DFT results

At the DFT (LDA) level, epsilon-InSe (+0.8% uniaxial strain parallel to [0001]) (remark: without LO-TO splitting) shows a highest zone-center phonon frequency of 231 cm-1. Experimentally, unstrained InSe (P-6m2) has a highest zone-centre phonon of 226 cm⁻¹ (Raman scattering).

According to LC-ωPBE, YScGa2N4 (P4mm) (on the lattice of YScIn2N4) (remark: doubtful: this method may have relaxed the cell to another structure than the given one) has a theoretical smallest direct gap of 6.842 eV.

At the DFT-HSE06 level, tetragonal Zn$_3$MgSr (I$\bar{4}$m2) shows a density of states within about 0.2 eV of the Fermi level of 0.462 states/eV per atom.

According to DFT-HSE06, monoclinic Al$_2$AgO$_3$Cl (Cm) has a formation energy of -2.18 eV/atom.

At the DFT-PBEsol level, trigonal AuGeBi (P3m1) shows a density of states within about 0.2 eV of the Fermi level of 0.457 states/eV per atom, a mean Fermi velocity of 10.94 10⁵ m/s, an elastic constant C11 of 73.13 GPa, an elastic constant C12 of 49.56 GPa, an elastic constant C13 of 64.63 GPa and an elastic constant C33 of 77.98 GPa.

At the r2SCAN+rVV10+SOC level, Na2Pb2S3 (C2/m) (-0.75% uniaxial strain along [001]) shows a volume of 27.8 Å³/atom.

At the r2SCAN+rVV10 level, orthorhombic Co$_2$WTa$_3$ (Fmm2) shows a volume of 14.8 Å³/atom.

According to DFT-PBEsol, rhombohedral CaMgO$_2$ (R$\bar{3}$m) (biaxial ε$_∥$ = -0.8%, (0001) plane) has a lowest optical phonon at the zone centre (negative if imaginary) of 212.2 cm⁻¹, a mean electronic relative permittivity of 3.681, a long-wavelength refractive index (mean over directions) of 1.919 and a birefringence (extraordinary less ordinary index) of 0.001.

According to PET-MAD-S 1.6+D3(BJ) (machine-learned potential), In4AlAs4Sb (R3m) has an elastic constant C44 of 21.02 GPa, a Poisson's ratio (Hill average) of 0.312, a Vickers hardness (empirical estimate) of 3.645 GPa, a longitudinal speed of sound in a polycrystal of 4.061 km/s, a transverse speed of sound in a polycrystal of 2.124 km/s and an elastic Debye temperature of 232.5 K.

According to DFT-HSE06, tetragonal ordered Mg$_{0.2}$Cd$_{0.8}$O (I$\bar{4}$) (-2.25% uniaxial strain parallel to [001]) has a theoretical smallest direct gap of 1.626 eV, an energy relative to the unstrained cell of 0.799 meV/atom and a uniaxial stress, positive in tension of -0.702 GPa.

At the DFT-PBEsol level, tetragonal SnTiMg$_2$ (P4/mmm) shows a lowest optical phonon at the zone centre (negative if imaginary) of 160.8 cm⁻¹, a resistivity from phonons at 300 K (in the basal plane) of 17.29 μΩ cm, a resistivity from phonons at 300 K (along c) of 19.49 μΩ cm, an electron-phonon coupling constant λ of 0.236 and an electrons' mean free path at 300 K of 9.733 nm.

According to DFT-r2SCAN, SnSi7C8 (P-4m2) has a formation energy of -0.17 eV/atom.

According to DFT-r2SCAN, monoclinic ordered In$_{0.25}$Al$_{0.75}$P (Cm) has a density of 3.054 g/cm³, a mean distance to the nearest neighbour of 2.384 Å, a lattice constant a of 13.09 Å, a lattice constant b of 3.945 Å, a lattice constant c of 6.836 Å and a β of the conventional cell of 100.0 °.

At the MACE-MPA-0 (machine-learned potential) level, tetragonal Ga$_2$CuIr$_2$VTi$_2$ (P$\bar{4}$m2) shows a lowest optical phonon at the zone centre (negative if imaginary) of 71.09 cm⁻¹.

According to DFT-r2SCAN, orthorhombic Ga$_3$SbNAs$_3$ (Pmm2) has a volume of 21.5 Å³/atom.

According to DD-RSH-CAM, rhombohedral MgS (R3m) has a theoretical smallest direct gap of 5.388 eV.

According to DFT-PBEsol, Hg4SSeTe2 (#111) has a highest zone-centre vibration of the computed cell of 225.2 cm⁻¹.

At the r2SCAN+D3(BJ) level, triclinic WTlLu$_5$O$_{12}$ (P1) shows a mean electron effective mass of 1.96 m_e.

At the DFT-r2SCAN level, cubic Cu$_5$Sc (F$\bar{4}$3m) shows a density of states within about 0.2 eV of the Fermi level of 0.584 states/eV per atom.

At the DFT (LDA) level, Sc2S2Te (Immm) (+4.5% biaxial strain in the (100) plane) shows an energy relative to the unstrained cell of 35.28 meV/atom and a mean in-plane stress, positive in tension of 5.057 GPa.

At the DFT-r2SCAN level, LiAgZnBr4 (#82) shows a volume of 28.5 Å³/atom.

According to DFT-PBEsol, rhombohedral AuIr$_3$Sr$_2$ (R$\bar{3}$m) has a resistivity times mean free path, ρλ (in the basal plane) of 12.16 10⁻¹⁶ Ω m², a resistivity times mean free path, ρλ (along c) of 19.48 10⁻¹⁶ Ω m², a Poisson's ratio (Hill average) of 0.332, a longitudinal speed of sound in a polycrystal of 4.006 km/s, a transverse speed of sound in a polycrystal of 2.008 km/s and an elastic Debye temperature of 250.5 K.

At the HSE12s level, hexagonal GaKGe (P6$_3$/mmc) (at the lattice parameters of KGaSi) shows a theoretical smallest direct gap of 0.980 eV.

At the DFT-r2SCAN level, Nb2NiSi2 (Immm) (remark: without LO-TO splitting) shows a highest zone-center phonon frequency of 485 cm-1.

According to DFT-PBEsol, Ba2Zn4Bi3P (C222) (+3% biaxial strain in the (001) plane) has a mean in-plane stress, positive in tension of 2.314 GPa.

According to DFT-PBEsol, A15 HgTi$_3$ has a lowest optical phonon at the zone centre (negative if imaginary) of 93.38 cm⁻¹.

At the DFT-PBEsol level, CuPt-ordered GaAs$_{0.5}$Sb$_{0.5}$ (R3m) shows a formation energy of -0.18 eV/atom.

At the DD-r2SCANH level, rhombohedral BeK$_2$GeCl$_6$ (R3) shows a theoretical band gap of 7.48 eV.

According to DFT-PBEsol, tetragonal CdBeO$_2$ (I$\bar{4}$2d) (pressure: 12 GPa) has a static dielectric constant of 11.2.

At the OFR2 level, In2GaAl2N5 (I-4m2) shows a hole mass (harmonic mean over directions) of 0.335 m_e.

At the DFT-PBEsol level, monoclinic CdZn$_3$Ba$_2$O$_6$ (C2) (remark: doubtful) shows a hole mass (harmonic mean over directions) of 1.018 m_e.

At the DFT-HSE06 level, tetragonal TiSrO$_3$ (I4/mcm) (under +1.2% shear between [110] and [001]) shows a theoretical band gap of 3.38 eV. Measurements on unstrained TiSrO3 (perovskite, I4/mcm) find a band gap of 3.22 eV (single crystal, 8 K, photoluminescence).